Benchmark for Ba2UO2(PO4)2 (P-1)

Volume: calculated: r2SCAN 15.89 Å³/atom | measured: 15.52 Å³/atom (293 K, diffraction)